Computed values

Crystal, Symmetry, Case, Functional, Remark, Result, expt.
trigonal GaAl2N3, No. 156, P = 3 GPa, DFT-r2SCAN, -, unit-cell edge length a 3.106 Å; lattice parameter c 7.611 Å; mass density 4.327 g/cm3; average distance from each atom to its closest neighbor 1.888 Å; distance from gallium to the closest atom in its first coordination shell 1.921 Å; distance from Ga to its farthest first-shell neighbor 1.951 Å, -
cubic perovskite SrGeO3, -, P = 10 GPa, DFT-r2SCAN, -, unit-cell edge length a 3.744 Å; mass density 6.586 g/cm3; average distance from each atom to its closest neighbor 2.027 Å; mean distance d_avg of the 6 nearest atoms from the Ge site 1.872 Å, "SrGeO3 (triclinic, P-1) at ambient pressure: density = 4.47 g/cm³ (direct density measurement)"
trigonal HgZn3S2Te2, No. 156, -, DFT-r2SCAN, -, unit-cell edge length a 4.125 Å; lattice parameter c 13.83 Å; mass density 5.833 g/cm3; average distance from each atom to its closest neighbor 2.475 Å, -
GaAlNAs, Pmn21, -, DFT-r2SCAN, -, unit-cell edge length a 3.514 Å; cell parameter along the b axis 7.302 Å; lattice parameter c 4.864 Å; mass density 4.940 g/cm3; average distance from each atom to its closest neighbor 2.052 Å; average bond length from Al to its 3 closest atoms 1.981 Å, -
KLiBe2P2, P-3m1, -, DFT-r2SCAN, -, unit-cell edge length a 3.682 Å; lattice parameter c 8.764 Å; mass density 2.034 g/cm3; average distance from each atom to its closest neighbor 2.430 Å, -
LaCo2In2B, P4/mmm, -, DFT-r2SCAN, -, unit-cell edge length a 4.145 Å; lattice parameter c 6.082 Å; mass density 7.903 g/cm3; average distance from each atom to its closest neighbor 2.408 Å, -
tetragonal KNa2AsO4, No. 121, -, DFT-r2SCAN, -, unit-cell edge length a 5.728 Å; lattice parameter c 7.251 Å; mass density 3.126 g/cm3; average distance from each atom to its closest neighbor 1.988 Å, -
LiCd2GaS4, I-42m, -, DFT-HSE06, -, unit-cell edge length a 5.753 Å; lattice parameter c 11.02 Å; mass density 3.912 g/cm3; average distance from each atom to its closest neighbor 2.376 Å; distance from S to its farthest first-shell neighbor 2.536 Å, -
tetragonal MgHgZn2S4, No. 121, -, DFT-r2SCAN, -, unit-cell edge length a 5.544 Å; lattice parameter c 11.34 Å; mass density 4.611 g/cm3; average distance from each atom to its closest neighbor 2.386 Å, -
tetragonal Mn4Fe2GeSi, No. 115, P = 8 GPa, DFT-r2SCAN, doubtful, unit-cell edge length a 3.981 Å; lattice parameter c 5.644 Å; mass density 8.024 g/cm3; average distance from each atom to its closest neighbor 2.432 Å; distance from iron to the closest atom in its first coordination shell 2.426 Å; distance from Fe to its farthest first-shell neighbor 2.874 Å, -
L21 MnCo2Sb, -, -, DFT-r2SCAN, -, unit-cell edge length a 5.973 Å; mass density 9.180 g/cm3; average distance from each atom to its closest neighbor 2.587 Å, -
hexagonal NaSe, No. 194, -, DFT-HSE06, -, unit-cell edge length a 4.685 Å; lattice parameter c 10.80 Å; mass density 3.299 g/cm3; average distance from each atom to its closest neighbor 2.725 Å; avg. NN distance (Se) 2.425 Å, "a = 4.685, c = 10.53 Å (X-ray rotation and powder photographs), density = 3.35 g/cm³ (Li2O2 type)"